Compound, Space group, Case, Theory, Remark, Result, measured
zinc-blende ZnSe, F-43m, -, r²SCAN+D4, -, highest phonon at Γ with LO-TO splitting 252 cm⁻¹; LO phonon at Γ 252 cm⁻¹, "zone-centre LO phonon 252.5 cm⁻¹ (bulk, unstrained)"
BaAg2SnS4, I222, -, PBE0, -, calculated band gap 2.09 eV, "band gap 1.77 eV (orthorhombic, single crystal)"
fluorite-type lanthanum dihydride, Fm-3m, -, MS2, -, magnetic moment 0.00 μB per atom, -
ZnAs (zinc monoarsenide), Pbca, -, r²SCAN+D4, -, lattice constant a 5.648 Å; lattice constant b 7.212 Å; lattice constant c 7.527 Å, "a = 5.677, b = 7.28, c = 7.559 Å (X-ray diffraction, on the paper's own axes)"
RuO2, P42/mnm, -, BLYP, -, spin moment of Ru 0.00 μB, -
K4Nb2S11, Pca21, -, r²SCANh, -, formation energy -1.10 eV per atom, -
MnIrSn, F-43m, -, DFT-LDA, -, formation energy 0.08 eV per atom, -
half-Heusler hafnium nickel tin, -, -, r²SCAN0, -, bulk modulus 147 GPa, -
CeTe3 (cerium tritelluride), Cmcm, -, DFT-LDA, -, spin moment of Ce 0.52 μB, -
hexagonal holmium manganite, P63cm, -, PBE0, -, formation energy -2.91 eV per atom, -
Fe2MnGa, Fm-3m, -, revPBE+D3, in its own antiferromagnetic order, magnetic moment 0.00 μB per atom, -
tetragonal CsAuCl3 perovskite, -, on the r2SCAN+rVV10 structure, PBEsol with ACBN0's U's, -, calculated band gap 0.23 eV, -
RbSb, P212121, -, r²SCAN0, -, volume 42.8 Å³ per atom, volume 42.17 Å³/atom (diffraction)
LuCo3, R-3m, -, r²SCAN0, -, formation energy -0.17 eV per atom, -
La3Se4, I-43d, -, GGA-PBE, -, formation energy -2.02 eV per atom, formation enthalpy -1340 kJ/mol (298 K)
triclinic copper tungstate, -, -, PBE+U, in its own antiferromagnetic order, magnetic moment 0.00 μB per atom, -
rock-salt lithium chloride, -, -, GGA-PBEsol, -, formation energy -1.89 eV per atom, formation enthalpy -408.3 kJ/mol (at 298 K)
inverse Heusler Fe2CoGa, -, -, revPBE, -, magnetic moment 1.39 μB per atom, "Fe2CoGa (L2_1, Fm-3m): saturation moment per atom 1.27 μB"
rhombohedral CsGeCl3, R3m, -, optB86b-vdW, -, lattice constant a 7.552 Å; lattice constant c 9.337 Å, -
Rh2TiSn, I4/mmm, -, HSE06+D3, -, formation energy -1.08 eV per atom, -
Ba2TiGe2O8 (barium titanium germanate), Cmm2, -, r²SCAN+D4, -, formation energy -2.73 eV per atom, -
cubic indium oxide, -, -, LAK, -, isotropic shear modulus 63.7 GPa; isotropic Young's modulus 169 GPa; isotropic Poisson's ratio 0.327; elastic constant C11 250 GPa; elastic constant C12 119 GPa; elastic constant C13 119 GPa, "In2O3 (phase not stated): Young's modulus 160.03 GPa (film, 298 K, crystallised by plasma bombardment at -800 V bias, on glass, 30 nm indentation depth, nanoindentation)"
alpha-tin selenide, -, -, SCAN, -, bulk modulus 28 GPa, "bulk modulus 31.1 GPa (alpha-SnSe, GeS type, orthorhombic Pnma, synchrotron powder XRD in DAC)"
Hf3Ge2, P4/mbm, -, "PET-MAD (a learned potential that was trained on r²SCAN), at its own relaxed structure and not DFT's", -, volume 18.7 Å³ per atom, -